First-principles data

Task: estimate the DFT-LDA result for SnSi3C4 (P-43m, no. 215) (uniaxial [111] strain of -1.6%) (remark: without LO-TO splitting).
Answer: highest Γ-point phonon frequency 811 cm^-1

Q: What does DFT (PBEsol) give for perovskite lanthanum tungsten nitride?
A: The lattice parameter a is 5.651 angstrom, the cell parameter along the c axis is 13.72 angstrom, the density ρ is 9.574 g/cc and the nearest-neighbor distance averaged over all atoms is 2.031 angstrom.
Experiment gives LaWN3 (R3c) a = 5.67, c = 13.79 Å (film, synchrotron X-ray diffraction).

Q: What does HSEsol give for In2SbAs (P-4m2) (P-4m2 order with 67% unlike pairs) (remark: doubtful: it includes the strain energy of another functional's geometry)?
A: The relative energy E_rel (reference: Pmm2 ordering) is 2.444 meV/atom.

Q: What does PET-OMat-S+D3(BJ) (machine-learned potential) give for WMoSe2Te2 (P-6m2) (+1.5% biaxial strain in the (0001) plane)?
A: The V/N is 22.4 Å³/atom.

Task: estimate the DFT (PBE) result for MnFe2Pt9 (P4/mmm) (on the lattice of MnFe2Ni9).
Answer: magnetic moment per atom 0.90 μB per atom

Task: estimate the HSE06+D3(BJ) result for ScInN2 (R-3m, no. 166) (uniaxial [1-100] strain of +4.5%) (remark: doubtful: it includes the strain energy of another functional's geometry).
Answer: E(ε) − E(0) 45.20 meV/atom

Q: What does DFT (r2SCAN) give for A-site-ordered perovskite BaLaCo2O6 (P4/mmm, no. 123)?
A: The N(E) within ~0.2 eV of EF is 0.464 states/eV per atom, the spin polarization near the Fermi level is -55.38 % and the highest spin moment of any atom is 1.967 μ_B.

Task: estimate the DFT (PBE) result for CoNi3Cu8 (Pm-3m, no. 221) ((110) biaxial strain, ε = -2.4%).
Answer: magnetic moment per atom 0.14 μB per atom

Task: estimate the MACE-MPA-0 (machine-learned potential) result for La2ScGaO6 (Fm-3m, no. 225) (at 10 gigapascals).
Answer: V/N 12.0 Å³/atom

Q: What does SevenNet-0 (machine-learned potential) give for a sheet of MnFeSSe (-2.4% uniaxial strain in its plane, at right angles to a shortest lattice vector)?
A: The E(ε) − E(0) is 1.805 meV/atom and the in-plane uniaxial stress (+ tensile, − compressive) is -0.821 N/m.

Q: What does MS2 give for CdZnTe2 (P-4m2, no. 115) (+1.6% strain along the [001] axis, no transverse cell relaxation)?
A: The harmonic mean of the directional hole effective masses is 0.198 mₑ, the E(ε) − E(0) is 1.350 meV/atom and the tension-positive uniaxial stress is 0.977 GPa.

Task: estimate the r2SCAN+rVV10 result for CuSb2GaSe5 (P3m1, no. 156).
Answer: N(E) within ~0.2 eV of EF 0.189 states/eV per atom

Task: estimate the DFT (PBE) result for TiNbO4 (Cmmm, no. 65) (uniaxial [001] strain of +2%).
Answer: V/N 11.4 Å³/atom

Task: estimate the MACE-MPA-0 (machine-learned potential) result for CoPtCu2 (P4mm, no. 99).
Answer: c44 102.9 GPa, Poisson's ratio (Voigt–Reuss–Hill average) 0.308, longitudinal sound speed in the polycrystalline material 4.598 km s⁻¹, vt (polycrystal) 2.422 km s⁻¹ and Debye temperature from elastic wave velocities 344.3 K

Q: What does DFT (PBEsol) give for MoW2N3 (P-62c, no. 190) (under biaxial strain of +2% in the (11-20) plane, other dimensions fixed)?
A: The N(E) within ~0.4 eV of EF is 0.471 states/eV per atom and the mean biaxial stress (tension positive) is 13.66 GPa.

Q: What does DFT (r2SCAN) give for Nb3WO8 (Cmmm, no. 65) ((010) biaxial strain, ε = -2%)?
A: The maximum distance from Nb to its first-shell neighbors is 2.079 angstrom and the relative change in the (010) interplanar spacing is 0.690 %.